At the HSE06 level, α-NaSbS2 shows a theoretical band gap of 1.56 eV. In experiments on it, the band gap is 1.73 eV (monoclinic, powder, 300 K, UV-Vis diffuse reflectance). At the HSE06 level, Cs4BeP2 (C2/m) shows a theoretical band gap of 2.23 eV. According to r2SCAN+rVV10, Th2P2Te (P-3m1) has a theoretical band gap of 0.84 eV. At the r2SCAN+rVV10 level, MnSc2S4 (Fd-3m) shows a theoretical band gap of 1.52 eV. At the HSE06 level, CaYO2(NO2) (Cmm2) shows a theoretical band gap of 3.39 eV. According to HSE06, Cs2SnI2Cl2 (I4/mmm) has a theoretical band gap of 2.14 eV. When it is measured, the optical gap is 2.62 eV. According to HSE06, NaSnSb (P63mc) has a theoretical band gap of 0.21 eV. According to HSE06, BaGaSiH (P3m1) has a theoretical band gap of 1.00 eV.